- Hg2SnSiP4 in I-4, Te substituting for P, 1 in 16: GGA-PBEsol computed largest energy gap near the Fermi level 0.303 eV, computed E$_{LUMO}$ − E$_{HOMO}$ 0.000 eV
- PtSi in I4/mcm, #140: LDA (remark: doubtful: it includes the strain energy of another functional's geometry) formation energy from the elements -0.56 eV/atom [measured: PtSi (Pnma): formation enthalpy = -120 kJ/mol (298.15 K)]
- CoNi$_{2}$Te$_{2}$ in Ibam, #72, (0 1 0) surface, film 10.4 angstroms in thickness: MS-B86bl WF 4.24 eV
- Cd$_{5}$Zn$_{5}$S$_{8}$Te$_{2}$ in P1, #1, Sb replacing Cd (site 5 of 5), substituted fraction x = 1/10: r²SCAN total magnetic moment per cell 1 μ_B, maximum local spin moment 0.305 μ_B
- U3Cu4Ge4 in C2/m, As substituting for Ge (6-fold site), 1 in 12: GGA-PBEsol lattice parameter a 7.717 Å, cell length b 13.54 Å, unit cell dimension c 4.292 Å, avg. dopant–NN distance (6 neighbors) 2.566 Å, volumetric strain based on volume per atom 0.166 %
- RbKSe$_{5}$ in Cm, #8, neutral K-site vacancy, 28-atom supercell: r²SCAN average outward relaxation of the first-neighbor shell around the defect 0.048 Å, maximum atomic displacement in the host lattice 0.285 Å
- Sc4Zn3Si in R-3m, (10-10) surface, 5.4 Å film: r2SCAN+D3(BJ) WF 3.43 eV
- In$_{3}$Se$_{2}$S$_{2}$ in C2/m, #12, (0 0 1) surface, film 13.3 angstroms in thickness: r2SCAN+SOC computed band gap 0.00 eV
- K$_{2}$VCl$_{3}$F in Immm, #71, (0 1 0) surface, film 7.3 angstroms in thickness: LDA+U (remark: not the ground state; doubtful: it includes the strain energy of another functional's geometry) E$_{surf}$ 0.45 J/m²
- TaMo$_{3}$S$_{4}$Te$_{4}$ in Pm, #6, neutral Mo-on-Te antisite defect (site 2 of 4), 24-atom supercell, referenced to the pure elements: r²SCAN (remark: doubtful: it includes the strain energy of another functional's geometry) E$_{form}$ 3.48 eV
- Ba$_{4}$Zn$_{3}$AgPb$_{4}$ in Imm2, #44: SevenNet-l3i5 (machine-learned potential) G$_{Hill}$ 12.14 GPa, polycrystalline Young's modulus (Hill) 32.18 GPa, Γ-point frequency of the computational cell's topmost phonon branch 137.6 cm⁻¹, ΔH$_{mix}$ relative to BaZnPb (P63/mmc) and BaAgPb (P63/mmc) -2.767 meV per atom, ν$_{H}$ 0.326, longitudinal sound speed in the polycrystalline material 2.630 km/s
- ZnMoN$_{2}$ in P6$_{3}$/mmc, #194, (11$\bar{2}$0) surface, film 4.3 angstroms in thickness: SG4 valence band maximum below the vacuum level 4.12 eV
- Y$_{6}$SbTe$_{3}$S$_{2}$ in C2/m, #12: PET-MAD-S 1.6 (machine-learned potential) lowest ω$_{opt}$(Γ) (< 0 if imaginary) 64.62 cm⁻¹
- MoRhP in Pnma, #62, (0 1 0) surface, film 7.8 angstroms in thickness: HSE computed band gap 0.00 eV
- TaNb$_{3}$As$_{2}$P$_{2}$ in Cm, #8: r²SCAN mass density 8.351 g/cc, average nearest-neighbor distance ⟨d$_{NN}$⟩ 2.564 Å, lattice parameter a 12.08 Å, cell length b 3.392 Å, unit cell dimension c 6.794 Å, lattice parameter β (conventional cell) 106.4 degrees
- ZrPd$_{2}$P$_{2}$ in P$\bar{3}$m1, #164, neutral P-on-Pd antisite defect, 30-atom supercell: HISS DOS within ~0.4 eV of E$_{F}$ 0.386 states/eV per atom
- Ti$_{2}$Ga$_{3}$ in P4/m, #83, (1 1 0) surface, film 8.8 angstroms in thickness: GGA-PBEsol WF 3.81 eV
- AuSnBi$_{2}$ in Pmmn, #59, (1 0 0) surface, film 3.9 angstroms in thickness: r2SCAN+SOC (remark: doubtful: it includes the strain energy of another functional's geometry) E$_{surf}$ 0.36 J/m²
- orthorhombic Bi$_3$IrO$_7$ in #63, Cl at the O position (site 2 of 4), 1 of 28 replaced: GGA-PBEsol DOS within ~0.4 eV of E$_{F}$ 0.331 states/eV per atom
- tetragonal YC$_{2}$, Hf replacing Y, substituted fraction x = 1/8: HSE12s DOS within ~0.4 eV of E$_{F}$ 0.220 states/eV per atom
- Zr$_{3}$Ni$_{8}$Al in Cm, #8, Nb replacing Zr (next to 1 Al, 12 Ni and 3 Zr), substituted fraction x = 1/9: PET-OMat-S (machine-learned potential) substitutional energy 0.91 eV
- Ta2NbRh2Co7 in P4mm, neutral Ta-on-Nb antisite, 48-atom cell, from the pure elements: TM (remark: doubtful: it includes the strain energy of another functional's geometry) E$_{form}$ -0.24 eV
- ScZrAuZn in P4mm, #99: r²SCAN DOS within ~0.4 eV of E$_{F}$ 0.795 states/eV per atom
- AgSO$_{4}$ in P$\bar{1}$, #2, Cl replacing S, substituted fraction x = 1/6: GGA-PBEsol DOS within ~0.4 eV of E$_{F}$ 0.316 states/eV per atom